Computed values

AgAlSiS4 [I-4] (-0.5% biaxial strain in the (001) plane) was studied in MACE-MPA-0 (machine-learned potential), where its mean atomic volume equals 22.4 A^3/atom.
WAlSe2S2 [Cmmm] was studied in r2SCAN, where its mean atomic volume equals 20.7 A^3/atom.
HfMoSn2S8 [C2/m] (+1.5% biaxial strain in the (010) plane) was studied in PET-OMat-S (machine-learned potential), where its mean atomic volume equals 24.3 A^3/atom.
Within PBEsol, Sc2GaN3 [P-3m1] (+0.5% biaxial strain in the (0001) plane) is found to have a mean atomic volume of 10.6 A^3/atom.
Within TM, 2H-YCuO2 [P63/mmc] (-0.5% biaxial strain in the (0001) plane) is found to have a mean atomic volume of 15.2 A^3/atom.
TiMoRu [P4/nmm] was studied in SevenNet-l3i5 (machine-learned potential), where its mean atomic volume equals 15.2 A^3/atom.
HfZrS3Te [P3m1] was studied in HSE06+D3(BJ), where its mean atomic volume equals 22.9 A^3/atom.
SbNS2Cl6 [Immm] was studied in rVV10, where its mean atomic volume equals 25.4 A^3/atom. Experimentally, it has a volume of 26.22 Å³/atom (diffraction).
Within rev-vdW-DF2, TeSeO6 [R-3] (+2.4% uniaxial strain along [0001]) is found to have a mean atomic volume of 11.2 A^3/atom.
Sr3PdAs4 [Immm] (+2.4% biaxial strain in the (001) plane) was studied in MACE-MPA-0 (machine-learned potential), where its mean atomic volume equals 28.2 A^3/atom.
Within LDA, GaBiO4 [Cmmm] is found to have a mean atomic volume of 11.7 A^3/atom.
Within r2SCAN+SOC, Rh2In2Sn [P-3m1] is found to have a mean atomic volume of 19.1 A^3/atom.
Within r2SCAN, AgRh2Si [P4/mmm] is found to have a mean atomic volume of 14.1 A^3/atom.
Within PET-OMAD-S (machine-learned potential), Cs2SiF6 [Fm-3m] is found to have a mean atomic volume of 19.2 A^3/atom. As measured, it has a volume of 19.52 Å³/atom (diffraction).
Within PBEsol0, Pb2Sn2SeTe3 [R3m] (+1% biaxial strain in the (0001) plane) is found to have a mean atomic volume of 31.1 A^3/atom.
ScAl5N6 [P3m1] (+1.5% biaxial strain in the (0001) plane) was studied in PET-OMAD-S (machine-learned potential), where its mean atomic volume equals 11.3 A^3/atom.
Sr2MnSeO6 [I4/m] was studied in PET-OMat-S (machine-learned potential) (remark: not the ground state), where its mean atomic volume equals 12.5 A^3/atom.
Within r2SCAN+D4, Ca2ZnTe3 [P-3m1] is found to have a mean atomic volume of 29.0 A^3/atom.
C15 Laves phase BaPt2 was studied in OFR2, where its mean atomic volume equals 20.7 A^3/atom.
Within optB88-vdW, CaMg3Te4 [Pm-3m] is found to have a mean atomic volume of 28.7 A^3/atom.
TiSe [P-6m2] was studied in LAK, where its mean atomic volume equals 17.6 A^3/atom. As measured, TiSe (P63/mmc) has a volume of 17.06 Å³/atom (diffraction).
Within MACE-MPA-0 (machine-learned potential), TaNi2In [Fm-3m] is found to have a mean atomic volume of 14.8 A^3/atom.
Within rVV10, As4Se3 [R-3m] (at 1.5 GPa) is found to have a mean atomic volume of 23.2 A^3/atom.
Within HSE06, Cs3Au3P2 [R-3m] (+1.5% uniaxial strain along [11-20]) is found to have a mean atomic volume of 33.6 A^3/atom.
Within PET-OMAD-S (machine-learned potential), Mg5In [P-62m] is found to have a mean atomic volume of 22.2 A^3/atom.
Within PBEsol, D019 Fe3Ga [P63/mmc] (-1.6% biaxial strain in the (10-10) plane) is found to have a mean atomic volume of 11.3 A^3/atom. When unstrained Fe3Ga (Pm-3m) is measured, the volume is 12.67 Å³/atom (diffraction).
Within PET-OMAD-S (machine-learned potential), Mg4Ga4PN3 [I4mm] is found to have a mean atomic volume of 14.4 A^3/atom.
Within AM05, B2NP [I-42d] (at 6 GPa) is found to have a mean atomic volume of 8.4 A^3/atom.
HfTaNiSi3 [Amm2] was studied in HSE06, where its mean atomic volume equals 15.2 A^3/atom.
Within PBEsol, GeSi2 [P-3m1] is found to have a mean atomic volume of 20.8 A^3/atom.
Within LDA, Sn2TaSe4Te2 [C2/m] (+1% biaxial strain in the (001) plane) is found to have a mean atomic volume of 25.8 A^3/atom.
Within OFR2, WPd2 [Immm] is found to have a mean atomic volume of 14.7 A^3/atom.